DFT results

ZrGe3O8 [Pmmm] was studied in DFT (PBE), where its E_form equals -1.98 eV/atom.

Within SCAN, SbO2 [Fm-3m] is found to have an average volume per atom of 11.9 Å³ per atom. As measured, SbO2 (Pna21) has a volume of 12.90 Å³/atom (diffraction).

InY2AlN4 [P-4m2] (ε_[100] = -0.5%, uniaxial) was studied in DFT (PBE), where its average volume per atom equals 15.2 Å³ per atom.

Within rev-vdW-DF2, Lu2Ge2O5 [P-3m1] is found to have an E_form of -2.39 eV/atom.

LiYPCl [R3m] (+2.25% (0001) biaxial strain) was studied in AM05, where its CBM effective mass equals 0.84 mₑ.

Within rev-vdW-DF2, Ge2SbGaTe5 [P3m1] (-1.2% (0001) biaxial strain) is found to have an average volume per atom of 28.1 Å³ per atom.

Within DFT (PBEsol), YIn2N3 [Immm] (same cell size and shape as YSc2N3) is found to have a calculated bandgap energy of 0.64 eV.

Within DFT (PBEsol), ordered In0.5Al0.5N [P3m1] (remark: without LO-TO splitting) is found to have a highest-frequency Γ mode without LO–TO splitting of 705 cm^-1.

Within DFT (PBEsol), ordered PdGe0.5Si0.5 [Pmn21] (under biaxial strain of +2% in the (100) plane, other dimensions fixed) is found to have a ⟨d_NN⟩ of 2.488 Å, a shortest bond length from Si to its first coordination sphere of 2.447 Å and a distance from Si to its farthest first-shell neighbor of 2.916 Å.

Within DFT (PBEsol), a 2D form of NbWTe4 (uniaxial ΔL/L_0 = +1.5% along the in-plane direction orthogonal to a shortest lattice vector) is found to have an in-plane strain perpendicular to the loading direction of -0.463 %.

Within DFT-LDA, In2Al3As4Sb [Cm] (same cell size and shape as Ga2Al3As4Sb) is found to have a CBM effective mass of 0.08 mₑ.

Within HSE06 hybrid DFT, a 2D form of TiSeTe (same cell size and shape as MoSeTe) (remark: doubtful: this k-mesh is coarse for a metal) is found to have a workfunction of 4.80 eV.

CaPbZrTiO6 [P4mm] was studied in MACE-MPA-0 (machine-learned potential), where its E_form equals -2.90 eV/atom.

TaWMo2P4 [P3m1] was studied in DFT (PBEsol), where its average volume per atom equals 16.0 Å³ per atom.

Within DFT (PBEsol), ScInAl2N4 [Pm] (remark: doubtful) is found to have a direction-averaged hole mass m_h (harmonic mean) of 2.551 mₑ.

CuInSSe [I212121] was studied in DFT (PBE), where its average volume per atom equals 23.6 Å³ per atom.

Within SevenNet-l3i5 (machine-learned potential), HfV2Nb2N5 [I4mm] is found to have a Hill shear modulus of 84.33 GPa, an aggregate Young's modulus Y (VRH) of 230.4 GPa, a stiffness matrix element C11 of 415.4 GPa, a stiffness matrix element C12 of 273.6 GPa, a stiffness matrix element C13 of 170.1 GPa and a stiffness matrix element C33 of 522.1 GPa.

ordered Ga0.5Al0.5Sb [P3m1] was studied in GW (G₀W₀@PBE), where its calculated smallest valence-to-conduction band gap at the same k-point equals 0.638 eV.

Within DFT (PBEsol), I2O5 [P21/c] (-3% biaxial strain in the (010) plane) is found to have a direction-averaged hole mass m_h (harmonic mean) of 2.219 mₑ, a ΔE vs. the undeformed cell of 5.473 meV/atom and a mean in-plane stress σ_∥ (positive = tensile) of -2.066 GPa.

Pt6Ge2Si [P-6] (-0.8% (11-20) biaxial strain) was studied in AM05, where its N(E) within ~0.2 eV of E_F equals 0.203 states/eV per atom.

ordered Ta0.5Nb0.5N [Imm2] was studied in PET-MAD-S 1.6 (machine-learned potential), where its lowest optical-branch frequency at the BZ center (negative for an imaginary mode) equals 188.9 cm^-1.

Within DFT (PBE), Co4Cu3Al7 [P3m1] (-1.6% uniaxial strain along [11-20]) is found to have a lattice constant a of 2.751 Å, a lattice parameter c of 28.35 Å, a mass per unit volume of 5.561 g cm⁻³, a ⟨d_NN⟩ of 2.472 Å, a shortest bond length from Al to its first coordination sphere of 2.434 Å and a distance from Al to its farthest first-shell neighbor of 2.854 Å.

Within DFT (PBEsol), AgAu4In [P-6m2] is found to have a lattice constant a of 4.680 Å, a lattice parameter c of 5.662 Å, a mass per unit volume of 15.62 g cm⁻³ and a ⟨d_NN⟩ of 2.734 Å.

Ta3CN2 [Imm2] (+1% biaxial strain in the (001) plane) was studied in DFT (PBEsol), where its average volume per atom equals 11.6 Å³ per atom.